Calculated properties

Formula; Space group; System; Functional; Theoretical band-gap energy [eV]; experimental value
LiSr2AuP2; P-6m2; start: HSE06; GW (G0W0 from HSE06); 0.35; -
SrPtAl2Si; I4mm; -; DFT (PBE); 0.00; -
ZnAl2S4; Fd-3m; -; HSE06 hybrid DFT; 3.43; band gap 3.5 eV (single crystal, 300 K, optical absorption edge)
Li3TlO3; P-31m; -; HSE06 hybrid DFT; 2.89; -
Rb3Sb2Br9; P-3m1; -; HSE06 hybrid DFT; 2.42; optical gap 2.48 eV (at an unstated temperature)
NaSbSe2; P2_1/c; -; DD-r²SCANH with spin-orbit coupling; 1.64; NaSbSe2 (Fm-3m): band gap 1.3 eV (298 K, approximate)
ordered Ba0.5Sr0.5TiO3; Fm-3m; -; HSE06 hybrid DFT; 3.27; Ba0.5Sr0.5TiO3 (alloy, Pm-3m): optical gap 3.05 eV (film, spin-coated at 5500 rpm on Si(100), annealed 850 C, reflectance Tauc plot)
ordered CsBa0.5Sr0.5Bi; P2_1/m; -; HSE06 hybrid DFT; 1.46; -
NbAs; I4_1md; -; r2SCAN meta-GGA; 0.00; band gap 0 eV (a metal, no gap)
CuInP2S6; P31c; -; r²SCAN+rVV10; 1.70; -
IrBe2; P-62m; -; r2SCAN meta-GGA; 0.00; -
Mg(N3)2; I4_1/amd; -; r2SCAN meta-GGA; 4.99; -
cotunnite-type CaCl2; Pnma; -; DD-r²SCANH; 8.12; CaCl2 (Pnnm): band gap 10.5 eV (single crystal, XPS and quantum yield)
Sc4Ru7Ge6; Im-3m; -; r2SCAN meta-GGA; 0.00; -
KBa3MgSb3; Pm; -; HSE06 hybrid DFT; 1.35; -
Mg2Ga2S5; P-3m1; -; HSE06 hybrid DFT; 2.29; -
SrSiH8; P-31c; -; DFT (PBE); 3.41; -
SCl4; P2/c; -; r²SCAN+D4; 1.52; -
calcite-type AlBO3; -; -; r²SCAN0; 9.41; -
Mg2ZrC2; P-3m1; -; r2SCAN meta-GGA; 0.09; -
CeMgF6; Fm-3m; -; r2SCAN meta-GGA; 3.28; -
GdFeO3-type BiRhO3; -; -; HSE06 hybrid DFT; 1.72; band gap 1.3 eV (powder, diffuse reflectance)
MnSe; R32; -; DFT (PBE); 0.80; MnSe (NaCl type, Fm-3m): band gap 2.5 eV
Au2BrCl; I41md; -; HSE06 hybrid DFT; 2.45; -